Computed values

La2Cu2Au3 (C2/m), at 1 GPa / PBEsol / atomic volume 19.9 Å3/atom
HfPdCdAl (F-43m) / MACE-MPA-0 (machine-learned potential) / atomic volume 18.0 Å3/atom
RuTa2C (P63/mmc), at a pressure of 15 GPa / HSEsol / atomic volume 12.8 Å3/atom
Pb2Hg2STe3 (C2/m) / r2SCAN / atomic volume 30.6 Å3/atom
silver selenogallate (Aem2) / MACE-MPA-0 (machine-learned potential) / atomic volume 26.2 Å3/atom [experiment: AgGaSe2 (I-42d): volume = 24.42 Å³/atom (diffraction)]
ordered In0.5Ga0.5P (P3m1), (0001) in-plane biaxial strain of -4.5% / GFN1-xTB (tight binding) / atomic volume 22.6 Å3/atom
ordered In4.5Ga0.5Pb (P4/mmm) / r2SCAN / atomic volume 26.8 Å3/atom
Ga3Pt2Y2 (C2/m) / PBEsol / atomic volume 18.6 Å3/atom
HgB2GeO6 (R-3) / r2SCAN / atomic volume 10.1 Å3/atom
Al3NiPt2Zr2Hf (Amm2) / r2SCAN / atomic volume 17.0 Å3/atom
NbHf2Te6 (C2/m) / r2SCAN+D3(BJ) / atomic volume 30.0 Å3/atom
Au4In3Sn3Sb2 (R3m) / PBEsol / atomic volume 24.5 Å3/atom
In2AlN2As (P3m1), +2% biaxial strain in the (0001) plane / r2SCAN / atomic volume 18.0 Å3/atom
PbAg2SnS4 (I222), started as I222 (form 1) / PET-MAD-S 1.6 (machine-learned potential) / atomic volume 23.8 Å3/atom
ZnIn2SiO4 (C2/m), (001) in-plane biaxial strain of +1.5% / PET-MAD-S 1.6 (machine-learned potential) / atomic volume 12.3 Å3/atom
C6H3F3 (C2/c), at a pressure of 1 GPa / rVV10 / atomic volume 10.0 Å3/atom [experiment: C6H3F3 (C2/c) at ambient pressure: volume = 11.65 Å³/atom (233 K, diffraction)]
CdK2H4 (I4/mmm) / LAK / atomic volume 16.8 Å3/atom
In2Cu2S3Te (C2), at a pressure of 3 GPa / r2SCAN / atomic volume 22.3 Å3/atom
Sn2Ga4Ca3 (C2/m) / PET-OMat-S (machine-learned potential) / atomic volume 25.1 Å3/atom
Mo4S7Te (P3m1) / GFN1-xTB (tight binding) (remark: doubtful: it relaxed to a cell whose proportions differ from the given one's by over 8%) / atomic volume 18.0 Å3/atom
SnCdRb2Te4 (I-42m) / HSE06 / atomic volume 37.8 Å3/atom
SnZn2Se4 (I-42m) / r2SCAN / atomic volume 25.7 Å3/atom
Al3N2As (Cmc21), (001) in-plane biaxial strain of +0.75% / TM / atomic volume 13.5 Å3/atom
Ni3PdCo3Fe7 (P4mm) / PBEsol / atomic volume 11.2 Å3/atom